Computed values

With mBEEF, we obtain for Al2Ti2O7 [C2/c] a CBM effective mass of 2.86 mₑ.
Calculations on LaSH [P-6m2, #187] with GGA-PBEsol yield a crystal density of 5.412 g/cm^3, a mean NN distance of 2.525 Å, a unit-cell edge length a of 3.963 Å, a c lattice constant of 3.880 Å and a mean bond length between the La site and its 3 nearest neighbours of 2.288 Å.
With r²SCAN, we obtain for Pb5GeSn4 [R3m] a crystal density of 7.038 g/cm^3, a mean NN distance of 2.842 Å, a unit-cell edge length a of 4.719 Å, a c lattice constant of 58.12 Å and a mean bond length between the Pb site and its 4 nearest neighbours of 2.913 Å.
Calculations on NiCo4Pd [P3m1, #156] with OFR2 yield a net spin moment of 1.29 μ_B/atom.
Calculations on niobium(IV) sulfide [R-3m, #166] (+1.2% (0001) biaxial strain) with SCAN+rVV10 yield a theoretical bandgap energy of 0.00 eV. Measurements on unstrained NbS2 (P63/mmc) find a band gap of 0 eV (a metal, no gap).
Calculations on ZnMnAsO [P4/nmm, #129] (ferromagnetic alignment) with SOGGA yield a net spin moment of 1.05 μ_B/atom.
Calculations on Ga2Se2Te [I41md, #109] (+1.5% (001) biaxial strain) with r²SCAN (remark: doubtful) yield a harmonic average of the effective mass of holes over crystal directions of 0.522 mₑ.
Calculations on InGa2NAsP [Pm, #6] (Pm chemical order, 56% hetero-pairs) with LDA (remark: doubtful: it includes the strain energy of another functional's geometry) yield a formation enthalpy of -0.31 eV atom⁻¹.
With GGA-PBEsol, we obtain for Sc4PdNi3 [R-3m, #166] (under biaxial strain of -3% in the (0001) plane, other dimensions fixed) a N(E) within ~0.2 eV of E_F of 0.649 states/eV per atom, an elastic strain energy of 27.03 meV atom⁻¹ and a mean in-plane stress σ_∥ (positive = tensile) of -9.598 GPa.
With LDA, we obtain for MgPbSnTe3 [P3m1, #156] (remark: doubtful: the gap is so narrow that the bands may be crossed or inverted) a theoretical direct band gap of 0.503 eV.
With SevenNet-0 (machine-learned potential), we obtain for Mo8Ru [I4/mmm, #139] a lowest ω_opt(Γ) (< 0 if imaginary) of 79.29 cm⁻¹.
With MS-PBEl, we obtain for YPt2Sn [P63/mmc, #194] (uniaxial [1-100] strain of +3%, laterally clamped) a theoretical bandgap energy of 0.00 eV.
With HISS, we obtain for Co4Pd5PtNi2 [P1, #1] (P1 chemical order, 25% hetero-pairs) (remark: doubtful: the cells may be in different spin or electronic states, so their differences needn't come from the stated change) a N(E) within ~0.4 eV of E_F of 0.241 states/eV per atom, a spin polarization near the Fermi level of -11.02 % and a maximum local spin moment of 2.442 Bohr magnetons.
With HSE, we obtain for ZnIn2SnN4 [Pm, #6] a theoretical bandgap energy of 0.67 eV.
Calculations on C8H6Se2 [P21/c, #14] (under an applied pressure of 1.5 GPa) with PET-OMat-S+D3(BJ) (machine-learned potential) yield a lowest ω_opt(Γ) (< 0 if imaginary) of 42.37 cm⁻¹.
With r²SCAN+rVV10, we obtain for IrNiCu2 [C2/m] (-2% biaxial strain in the (100) plane) a theoretical bandgap energy of 0.00 eV.